Simulation summary

CaSnTe2 in R-3m by DFT (LDA) -> volume 31.1 Å³ per atom
MnNiPdS6 in P312 by MS2 (remark: not the ground state; doubtful: it includes the strain energy of another functional's geometry) -> energy of formation -0.41 eV per atom
LaYRu2Si2 in No. 99 by optB86b-vdW -> density of states within about 0.2 eV of the Fermi level 0.747 states/eV per atom
LaOBr in No. 129, under an applied pressure of 0.5 GPa by LDA+SOC -> calculated band gap 3.25 eV [experiment: LaOBr (P4/nmm) at ambient pressure: optical gap 5.35 eV (powder, diffuse reflectance edge)]
Co2Ir2Ni in No. 8 by hybrid DFT (HSE06) -> energy of formation -0.09 eV per atom
BaAgAl in No. 129 by r2SCAN+SOC -> density of states within about 0.2 eV of the Fermi level 0.899 states/eV per atom
Ag2ZnSe4 in I41/a, on the lattice of Ag2CdSe4 by DFT (r2SCAN) (remark: without LO-TO splitting) -> top optical phonon 221 cm⁻¹
CdZn4S3Se2 in R3m by DFT-PBEsol (remark: doubtful) -> mean electronic relative permittivity 6.794, mean lattice thermal conductivity at 300 K 5.603 W/(m K), lattice thermal conductivity across the c axis at 300 K 6.583 W/(m K), lattice thermal conductivity along the c axis at 300 K 3.642 W/(m K), mean lattice thermal conductivity at 300 K with a single isotope of each element 5.791 W/(m K), long-wavelength refractive index (mean over directions) 2.607
TaNbCN in P-3m1 by DFT-PBEsol -> elastic constant C33 697.7 GPa, elastic constant C44 206.7 GPa, Poisson's ratio (Hill average) 0.237, longitudinal speed of sound in a polycrystal 7.219 km/s, transverse speed of sound in a polycrystal 4.237 km/s, elastic Debye temperature 627.0 K
Y2ScN3 in No. 71 by PET-OMat-S+D3(BJ) (machine-learned potential) -> volume 13.4 Å³ per atom
Li2Mg2SbAs in No. 99 by hybrid DFT (HSE06) -> calculated band gap 1.23 eV
ordered HgS0.5Se0.5 in No. 115 by DFT-PBEsol -> energy of formation -0.20 eV per atom
monoclinic NiP2, (010) in-plane biaxial strain of +3%, no out-of-plane cell relaxation by DFT-PBEsol (remark: without LO-TO splitting) -> top optical phonon 427 cm⁻¹
ordered Sn0.2Si0.8C in No. 119 by MS2 (remark: doubtful: it includes the strain energy of another functional's geometry) -> energy of formation 0.01 eV per atom
WCu2 in No. 191, lattice parameters set to TiCu2 values by DFT-PBEsol -> lowest optical phonon at the zone centre (negative if imaginary) 63.42 cm⁻¹, resistivity from phonons at 300 K (in the basal plane) 32.78 μΩ cm, resistivity from phonons at 300 K (along c) 18.36 μΩ cm, electron-phonon coupling constant λ 0.480, electrons' mean free path at 300 K 3.978 nm
SrZnAsH in No. 156 by PBEsol on HSE06 bands with spin–orbit coupling -> electron mobility at 300 K (mean over directions) 112.0 cm²/(V s), electron mobility at 300 K (in the basal plane) 145.7 cm²/(V s), electron mobility at 300 K (along c) 44.59 cm²/(V s), hole mobility at 300 K (mean over directions) 124.0 cm²/(V s), hole mobility at 300 K (in the basal plane) 145.5 cm²/(V s), hole mobility at 300 K (along c) 80.97 cm²/(V s)
SrCO3 in No. 160 by r2SCAN+D3(BJ)-ATM -> lowest optical phonon at the zone centre (negative if imaginary) 150.6 cm⁻¹, mean electronic relative permittivity 2.736, long-wavelength refractive index (mean over directions) 1.654, birefringence (extraordinary less ordinary index) -0.186 [experiment: SrCO3 (Pnma): refractive index 1.61 (at 589 nm); SrCO3 (strontianite, Pnma): size of the birefringence 0.148 (at 589 nm)]
Ba2Sr2As2O in No. 139 by DFT-PBEsol -> hole mass (harmonic mean over directions) 0.227 m_e, shear modulus (Hill average) 29.87 GPa, Young's modulus (Hill average) 74.16 GPa, elastic constant C11 101.4 GPa, elastic constant C12 24.59 GPa
SiH3Cl in Cmc21, at 4 GPa by HSE06+D3 (remark: without LO-TO splitting) -> top optical phonon 2369 cm⁻¹
Xe in P63/mmc, at 3 GPa by SCAN+rVV10 -> volume 43.5 Å³ per atom
Rb3BiF6 in No. 146 by vdW-DF-cx -> volume 21.5 Å³ per atom
Ga3In2P4Sb in No. 44, lattice parameters set to Ga3In2As4Sb values by HSE12s -> calculated band gap 0.34 eV
4H-ZnS in P63mc by DFT (r2SCAN) -> volume 19.6 Å³ per atom [experiment: volume 19.81 Å³/atom (4-layer polytype, diffraction)]
NbTiCN in No. 160, under an applied pressure of 7.5 GPa by r2SCAN+SOC -> calculated band gap 0.00 eV
YCu2In in No. 225, lattice parameters set to HfCu2In values by DFT (r2SCAN) -> electron-phonon coupling constant λ 0.240, electrons' mean free path at 300 K 13.30 nm
Ti2VSi3 in No. 38 by DFT-PBEsol -> lowest optical phonon at the zone centre (negative if imaginary) 151.5 cm⁻¹
BePbSb2 in No. 122 by PET-OMAD-S (machine-learned potential) -> shear modulus (Hill average) 21.05 GPa, Young's modulus (Hill average) 54.85 GPa, elastic constant C11 64.46 GPa, elastic constant C12 38.40 GPa, elastic constant C13 36.71 GPa, elastic constant C33 65.51 GPa
TaCu2Zn3 in No. 123 by M06-SX -> density of states within about 0.2 eV of the Fermi level 0.230 states/eV per atom
ZnInGaSe4 in I-4 by N12 -> longitudinal speed of sound in a polycrystal 3.555 km/s, transverse speed of sound in a polycrystal 2.053 km/s, elastic Debye temperature 231.0 K
Al3NAs2 in No. 44 by HLE17 -> calculated smallest direct gap 0.611 eV
CaAlF6 in No. 225 by hybrid DFT (HSE06) -> calculated band gap 0.00 eV
InAlN2 in P3m1, at 7.5 GPa by hybrid DFT (HSE06) -> volume 12.3 Å³ per atom